{"compound": "trigonal ordered Hg0.5Zn0.5Te0.5Se0.5", "space_group": "No. 156", "method": "HSE06", "theoretical band gap [eV]": 0.17}
{"compound": "CuPt-ordered Ga0.5Al0.5As", "system": "(11-20)-oriented surface, 4.0 Å slab", "method": "HSE06", "theoretical band gap [eV]": 2.41}
{"compound": "rhombohedral WSSe", "space_group": "No. 160", "method": "LDA", "theoretical band gap [eV]": 0.77, "experimental value": "WSSe (R3m): optical gap = 1.77 eV (film, 1 layer, 295 K, micro-photoluminescence peak)"}
{"compound": "cubic yttrium hexaboride", "space_group": "No. 221", "system": "(111)-oriented surface, 11.7 Å slab", "method": "PBE+rVV10L", "theoretical band gap [eV]": 0.00}
{"compound": "trigonal MgMnMo2N4", "space_group": "No. 164", "system": "(11-20)-oriented surface, 7.1 Å slab", "method": "PBEsol", "theoretical band gap [eV]": 0.00}
{"compound": "rhombohedral silver indium ditelluride", "space_group": "No. 166", "system": "(11-20)-oriented surface, 4.2 Å slab", "method": "optB88-vdW", "theoretical band gap [eV]": 1.77, "experimental value": "bulk AgInTe2 (I-42d): band gap = 0.95 eV (300 K, thermal gap)"}
{"compound": "MgSb2", "space_group": "P21/m", "method": "PBEsol", "theoretical band gap [eV]": 0.00}
{"compound": "triclinic Pd3PtSe4S4", "space_group": "No. 2", "method": "LDA", "remark": "doubtful: it relaxed to a cell whose proportions differ from the given one's by over 8%", "theoretical band gap [eV]": 0.00}